{"formula": "KAgLa2Cd2F12", "sg": "P-6", "xc": "vdW-DF2", "remark": "doubtful: it includes the strain energy of another functional's geometry", "formation energy [eV/atom]": -3.37}
{"formula": "SrSiAs2O8", "sg": "C2/m", "xc": "HSE06", "remark": "doubtful: it includes the strain energy of another functional's geometry", "formation energy [eV/atom]": -2.05}
{"formula": "Mg3SSe2", "sg": "Cc", "xc": "HSE06", "formation energy [eV/atom]": -1.46}
{"formula": "SrW2O6", "sg": "C2/m", "xc": "LDA", "remark": "doubtful: it includes the strain energy of another functional's geometry", "formation energy [eV/atom]": -2.71}
{"formula": "Y6C3BrCl5", "sg": "Cm", "xc": "r2SCAN+D3(BJ)", "formation energy [eV/atom]": -1.87}
{"formula": "Mo2SSe2Te", "sg": "C2/m", "xc": "PET-MAD-S 1.6+D3(BJ) (machine-learned potential)", "formation energy [eV/atom]": -0.70}
{"formula": "BaCa2ZnSe4", "sg": "Cmcm", "xc": "r2SCAN", "formation energy [eV/atom]": -1.94}
{"formula": "MoNi9Al2", "sg": "P4/mmm", "xc": "AM05", "remark": "doubtful: it includes the strain energy of another functional's geometry", "formation energy [eV/atom]": -0.36}
{"formula": "C15 ZrIr2", "xc": "r2SCAN", "formation energy [eV/atom]": -0.76}
{"formula": "YbZnPb", "sg": "P63mc", "xc": "PBEsol", "formation energy [eV/atom]": -0.39}
{"formula": "YLuS3", "sg": "Cmcm", "xc": "SCAN", "remark": "doubtful: it includes the strain energy of another functional's geometry", "formation energy [eV/atom]": -2.39}
{"formula": "Cd2Ga8P8SeS", "sg": "Pm", "xc": "HSE06", "formation energy [eV/atom]": -0.52}
{"formula": "ordered PbSe0.4Te0.6", "sg": "I4/mmm", "xc": "PET-OMat-S (machine-learned potential)", "formation energy [eV/atom]": -0.46}
{"formula": "Ga2Al2PSbAs2", "sg": "Pm", "xc": "PBEsol", "formation energy [eV/atom]": -0.30}
{"formula": "BaRh2In", "sg": "P63/mmc", "xc": "optB88-vdW", "remark": "doubtful: it includes the strain energy of another functional's geometry", "formation energy [eV/atom]": -0.34}
{"formula": "NiBiTe", "sg": "Pmn21", "xc": "PBEsol", "formation energy [eV/atom]": -0.19}
{"formula": "CoNi2Te2", "sg": "Ibam", "xc": "r2SCAN+rVV10", "remark": "doubtful: it includes the strain energy of another functional's geometry", "formation energy [eV/atom]": -0.04}
{"formula": "Au2Cu3Al2", "sg": "C2/m", "xc": "SCAN+rVV10", "remark": "doubtful: it includes the strain energy of another functional's geometry", "formation energy [eV/atom]": -0.35}
{"formula": "Ti2Pt6CuAg3", "sg": "Cm", "xc": "PBEsol", "formation energy [eV/atom]": -0.45}
{"formula": "NbV3O10", "sg": "P1", "xc": "PBEsol", "formation energy [eV/atom]": -2.41}
{"formula": "ScHf2Al3", "sg": "Imma", "xc": "PET-OMAD-S (machine-learned potential)", "formation energy [eV/atom]": -0.39}
{"formula": "CaAg2GeF8", "sg": "Cmmm", "xc": "r2SCAN+SOC", "remark": "doubtful: it includes the strain energy of another functional's geometry", "formation energy [eV/atom]": -2.51}
{"formula": "InGaAl8As8Sb2", "sg": "Pm", "xc": "optPBE-vdW", "formation energy [eV/atom]": -0.41}
{"formula": "Ir2Cu2S5O", "sg": "P1", "xc": "SevenNet-l3i5 (machine-learned potential)", "formation energy [eV/atom]": -0.23}
{"formula": "Zr2TaSi2", "sg": "P4/mbm", "xc": "PBEsol", "formation energy [eV/atom]": -0.91}
{"formula": "Y3PtZn3Si2", "sg": "P-62m", "xc": "HSE06", "remark": "doubtful: it includes the strain energy of another functional's geometry", "formation energy [eV/atom]": -0.87}
{"formula": "Pd3Se", "sg": "I-4", "xc": "PBEsol", "formation energy [eV/atom]": -0.17}
{"formula": "Co2Ni3Cu", "sg": "P-3m1", "xc": "r2SCAN+rVV10", "remark": "doubtful: it includes the strain energy of another functional's geometry", "formation energy [eV/atom]": 0.04}
{"formula": "GdPdSn", "sg": "P-62m", "xc": "PBEsol", "formation energy [eV/atom]": -0.98}
{"formula": "CsLaTe2", "sg": "P63/mmc", "xc": "PBEsol", "formation energy [eV/atom]": -1.47}
{"formula": "CsPbI3", "sg": "Cmcm", "expt.": "CsPbI3 (Pnma): formation enthalpy = -538.9 kJ/mol (solution calorimetry in DMSO)", "xc": "HSE06", "formation energy [eV/atom]": -1.21}
{"formula": "Sc2PdAg", "sg": "Fm-3m", "xc": "rev-vdW-DF2", "remark": "doubtful: it includes the strain energy of another functional's geometry", "formation energy [eV/atom]": -0.59}